DFT results

At the BLYP level, Ga2SeTeS (space group Cc) shows a computed band gap of 0.8 eV.

According to LDA, ZnFe2Ti3 (space group P4/mmm) (under 5 GPa pressure) has a computed band gap of 0.0 eV.

At the rVV10 level, BiSnIn2Au (space group P3m1) shows a computed band gap of 0.0 eV.

According to LDA, Al6N5P (space group P31m) (+2.4% biaxial strain in (0001), no Poisson relaxation) has a computed band gap of 2.9 eV.

According to DSH, H2P2ZrO6 (space group P-3m1) has a computed band gap of 8.5 eV.

At the TASK level, CuAu-ordered Ga0.5Al0.5N (space group P-4m2) (under 3 GPa pressure) shows a computed band gap of 4.2 eV.

At the HSE06 level, ScIn2N3 (space group P-3m1) (-0.75% biaxial strain in the (0001) plane) shows a computed band gap of 2.3 eV.

At the TASK level, BeZn3S2Se2 (space group Cmm2) (+1% biaxial strain in the (001) plane) shows a computed band gap of 3.7 eV.

According to HSE06, HgCu2GeSe2Te2 (space group Fmm2) (+1.6% biaxial strain in (010), no Poisson relaxation) (remark: doubtful) has a computed band gap of 0.3 eV.

At the revTPSS level, In3BP4 (space group P-4m2) shows a computed band gap of 0.2 eV.

According to HSE06, chalcopyrite CdGeP2 (biaxially strained by +1% in the (001) plane) has a computed band gap of 1.6 eV. As measured, unstrained CdGeP2 (I-42d) has a band gap of 1.72 eV.

According to DD-r²SCANH, InAl3As2Sb2 (space group R3m) (+3% biaxial strain in the (0001) plane) has a computed band gap of 1.1 eV.

At the LDA level, L12 Ni3Ge (uniaxial strain ∥ [111]: +1.6%) shows a computed band gap of 0.0 eV.

According to HSE06, Cd2ZnSe3 (space group P3m1) (uniaxial strain ∥ [0001]: -1%) has a computed band gap of 1.6 eV. Experimentally, unstrained Cd2ZnSe3 (alloy, P63mc) has a band gap of 1.99 eV (295 K, photoluminescence).

According to HSE06, wolframite-type TaScO4 has a computed band gap of 5.8 eV.

At the rev-vdW-DF2 level, NbCuO3 (space group C2/m) (biaxially strained by +0.8% in the (001) plane) shows a computed band gap of 1.0 eV. Experiment gives unstrained NbCuO3 (C2/m) a band gap of 2.0 eV.

According to r2SCAN, ZnCu2GeSeS2Te (space group Cm) has a computed band gap of 0.3 eV.

At the HISS level, ScBaSiF (space group P4/nmm) shows a computed band gap of 1.5 eV.

According to HSE06, Ca4ZnO5 (space group I4) (+1.8% shear strain between [001] and [110]) has a computed band gap of 4.9 eV.

According to TM, BeCdHgSe3 (space group Cm) has a computed band gap of 0.8 eV.

At the HSE06 level, Ti4C3 (space group R3m) shows a computed band gap of 0.0 eV.

According to HSE06, ordered Mg0.5Zn0.5Hf0.25Zr1.75 (space group I4mm) (under uniaxial strain of +3% in the [001] direction, other dimensions fixed) has a computed band gap of 0.0 eV.

According to HSE06, Al4CO4 (space group Cmc2_1) (uniaxial strain ∥ [001]: +2.25%) has a computed band gap of 5.0 eV.

At the HISS level, ordered SrCaMgAs1.5P0.5 (space group Cm) shows a computed band gap of 1.9 eV.

At the HSE06 level, ordered Ba0.5Ca0.5Se (space group P6_3/mmc) (keeping the BaCaS2 lattice) shows a computed band gap of 2.4 eV.

At the HISS level, MgSO4 (space group I-4) shows a computed band gap of 8.3 eV.

According to AM05, MnLi5 (space group Cmmm) (remark: not the ground state) has a computed band gap of 0.0 eV.

At the PBEsol level, BAl2PAs2 (space group Immm) shows a computed band gap of 0.0 eV.

At the HSE06 level, AlTa6Si (space group Pm-3) shows a computed band gap of 0.0 eV.

At the MS2 level, Sr2RhAg (space group P4/mmm) shows a computed band gap of 0.0 eV.

According to vdW-DF, Nb4V (space group R-3m) has a computed band gap of 0.0 eV.

At the HSE06 level, Hf2PbCaO6 (space group Imm2) shows a computed band gap of 4.5 eV.